{"formula": "OsSe2", "sg": "Pa-3", "expt.": "volume 17.52 Å³/atom (diffraction)", "xc": "PET-OMAD-S (machine-learned potential)", "volume [Å³ per atom]": 17.4}
{"formula": "ScVTa2O8", "sg": "Imm2", "xc": "GGA-PBEsol", "volume [Å³ per atom]": 11.4}